First-principles data

We ran DFT-PBE on a 2D form of Bi₂Br₃I₃ and found that its lattice parameter along the a axis is 7.595 Å, its cell length b is 13.18 Å, its average distance from each atom to its closest neighbor is 2.973 Å, its distance between the outermost atomic planes is 3.778 Å and its average bond length from Br to its 2 closest atoms is 2.920 Å.

When intermetallic Ru₃Co₄ [C2/m] is calculated with DFT (LDA), the lattice parameter along the a axis is 8.279 Å, the cell length b is 2.536 Å, the cell parameter along the c axis is 7.511 Å, the density ρ is 11.40 g/cm3, the average distance from each atom to its closest neighbor is 2.447 Å and the conventional-cell β is 95.37 degrees.

We ran DFT-r2SCAN on spinel Sn₃N₄ [Fd3̄m] and found that its lattice parameter along the a axis is 9.046 Å. Measurements on it find a = 9.037 Å (powder, neutron diffraction).

When PdCoOSe [R3m] is calculated with DFT-PBE, the lattice parameter along the a axis is 3.172 Å, the cell parameter along the c axis is 19.95 Å, the density ρ is 7.460 g/cm3, the average distance from each atom to its closest neighbor is 2.080 Å and the minimum nearest-neighbour distance is 2.001 Å.

We ran DFT-PBEsol on intermetallic Ni₂AuSn [Cmcm] and found that its lattice parameter along the a axis is 6.067 Å, its cell length b is 8.780 Å, its cell parameter along the c axis is 4.280 Å, its density ρ is 12.62 g/cm3, its average distance from each atom to its closest neighbor is 2.588 Å and its minimum nearest-neighbour distance is 2.581 Å.

When titanium tin sulfide (TiSnS₄) [P3m1] is calculated with PBE+D3(BJ), the lattice parameter along the a axis is 3.530 Å and the cell parameter along the c axis is 11.49 Å.

We ran DFT (LDA) on manganese nickel phosphide (MnNiP) [P6̄2m] and found that its lattice parameter along the a axis is 5.722 Å and its cell parameter along the c axis is 3.373 Å.

When galena (PbS) [Fm-3m] is calculated with DFT-PBEsol, the lattice parameter along the a axis is 5.908 Å, the density ρ is 7.707 g/cm3, the average distance from each atom to its closest neighbor is 2.954 Å and the average bond length from S to its 6 closest atoms is 2.954 Å. When PbS (Fm-3m) is measured, a = 5.94 Å (295 K, synchrotron X-ray powder diffraction) and the density is 7.5 g/cm³ (cubic).